At the PET-OMat-S (machine-learned potential) level, intermetallic FeAl (space group Pm-3m, no. 221) shows a V/N of 11.9 Å³/atom. Measurements on it find a volume of 12.32 Å³/atom (diffraction).
At the PBE+rVV10L level, the (100) surface of SrPd2As2 (space group I4/mmm) (4.4 Å film) shows a density of electronic states g(E) within roughly 0.2 eV on either side of the Fermi level of 0.447 states/eV per atom.
At the PET-OMat-S (machine-learned potential) level, Si(C)^{×} (site 3 of 3) in SnSi4C5 (space group I-4m2, no. 119) (50-atom supercell, elemental reference states) shows an energy of formation of 2.77 eV.
According to PET-MAD-S 1.6+D3(BJ) (machine-learned potential), P substituting for Se in ZnSe (space group I-4m2) (under -1% of biaxial strain in the (001) plane, 1 in 16) has a substitutional energy of 1.69 eV.
According to HSE, the (001) surface of calcium magnesium silicide (CaMgSi) (space group Pnma, no. 62) (12.4 Å thick film) (remark: doubtful: the step to a band edge, which was taken from another method's bands, may not hold here) has a calculated minimum direct band gap of 0.554 eV. In the lab, bulk CaMgSi (Pnma) shows a band gap of 0.26 eV (photoemission).
According to r²SCAN, the (100) surface of cobalt nickel silicide (Co2NiSi6) (space group Immm, no. 71) (7.6 Å thick film) has a density of electronic states g(E) within roughly 0.2 eV on either side of the Fermi level of 0.500 states/eV per atom.
At the PET-OMat-S (machine-learned potential) level, Vac(Pb)^{×} in tin lead telluride (SnPb3Te4) (space group Pm-3m, no. 221) (32-atom supercell, elemental reference states) shows an energy of formation of 1.46 eV.
At the r²SCAN+rVV10 level, Vac(Zn)^{×} in Mg6Zn2BN (space group P4/mmm, no. 123) (periodic cell with 40 atoms) shows a density of electronic states g(E) within roughly 0.4 eV on either side of the Fermi level of 0.346 states/eV per atom.
According to PET-OMat-S (machine-learned potential), intermetallic TiTaRu2 (space group P4/mmm, no. 123) has a frequency of the lowest Γ-point optical mode (negative values denote imaginary frequencies) of 126.2 cm-1.
According to HSE06@PBE, the (11-20) surface of magnesium cadmium oxide (MgCd2O3) (space group P3m1, no. 156) (5.1 Å thick film) has an electron affinity (EA) of 4.20 eV.
At the r²SCAN level, Zr(Ta) in sodium tantalum niobium oxide (Na2TaNbO6) (space group R3, no. 146) (substitution level 1/4) shows a total spin moment per cell of 1 μB and a largest atomic spin magnetic moment of 0.106 μB.
According to GGA-PBEsol, the (11-20) surface of TaP (space group P-6m2) (8.2 Å film) has a work function φ of 4.25 eV.
According to GGA-PBE, the (010) surface of Si2N2O (space group Cmc21) (5.5 Å film) has an average nearest-neighbor distance ⟨dNN⟩ of 1.641 Å, a vertical distance between the film's topmost and bottommost nuclei of 4.245 Å and a shortest interatomic distance of 1.616 Å.
According to LDA, Vac(Hf)^{×} (next to 4 S and 2 Se) in a sheet of HfSSe (periodic cell with 27 atoms) (remark: doubtful) has an electron affinity (EA) of 5.10 eV.
At the PBEsol+D3 level, In(Ga) (next to 2 As and 2 Sb) in Ga3AsSb2 (space group Cm, no. 8) (substitution level 1/15) shows a calculated E_gap (HOMO-LUMO) of 0.000 eV.
At the LDA level, Ta(Hf) in rock-salt HfN (space group Fm-3m, no. 225) (substitution level 1/16) (remark: doubtful) shows a density of electronic states g(E) within roughly 0.4 eV on either side of the Fermi level of 0.278 states/eV per atom.